Computed values

* Mg5Zn2O7 (R-3m), -2.25% uniaxial strain along [11-20]: optB88-vdW directionally averaged hole effective mass (harmonic mean) 1.129 mₑ
* NaBiS2 (P4/mmm): PET-OMAD-S (machine-learned potential) volume per atom 22.3 Å3/atom
* Mo2Sn2SSe7 (P3m1, trigonal), biaxial ε∥ = -0.8%, (11-20) plane: rev-vdW-DF2 density of electronic states g(E) within roughly 0.4 eV on either side of the Fermi level 0.390 states/eV per atom, energy relative to the unstrained structure 0.900 meV atom⁻¹, average in-plane normal stress (+ tensile, − compressive) -0.670 GPa
* AgSbCl4 (C2/m, monoclinic), biaxial ε∥ = +3%, (100) plane: PBE+D3(BJ) lattice parameter along the a axis 11.48 angstrom, unit cell dimension b 4.061 angstrom, c 7.200 angstrom, crystallographic density Dx 3.731 g cm⁻³, mean nearest-neighbour distance 2.683 angstrom, shortest Cl–neighbor distance in the first coordination shell 2.645 angstrom
* Ni3Al2Sb2 (Cm), +3.6% shear strain between [001] and [010]: DFT-r2SCAN density of electronic states g(E) within roughly 0.2 eV on either side of the Fermi level 0.397 states/eV per atom
* NbBiAlLiO6 (Pm, monoclinic): DFT-PBEsol lattice parameter along the a axis 3.970 angstrom, unit cell dimension b 3.855 angstrom, c 7.686 angstrom, crystallographic density Dx 6.096 g cm⁻³, mean nearest-neighbour distance 1.928 angstrom, β (conventional cell) 90.91 degrees
* InGaZnO4 (indium gallium zinc oxide) (R3m, rhombohedral), +0.5% uniaxial deformation along [11-20]: PBE+D3(BJ) volume per atom 12.1 Å3/atom
* BaTiO3 (Amm2): CHGNet 0.3.0 (machine-learned potential) volume per atom 13.6 Å3/atom; vs experiment: volume = 12.87 Å³/atom (diffraction)
* AlGa2P2As (P3m1, trigonal): PET-OMAD-S (machine-learned potential) B0 75 GPa
* LaYO3 (lanthanum yttrium oxide) (P3m1, trigonal): DFT-PBE volume per atom 15.2 Å3/atom
* BaCaAl8 intermetallic (C2/m, monoclinic): PET-OMAD-S (machine-learned potential) (remark: doubtful; without LO-TO splitting) highest-frequency Γ mode without LO–TO splitting 360 cm^-1
* B2 RuZr (Pm-3m): DFT-r2SCAN ΔHf -0.74 eV per atom; vs experiment: formation enthalpy = -0.712 eV/atom (calorimetry)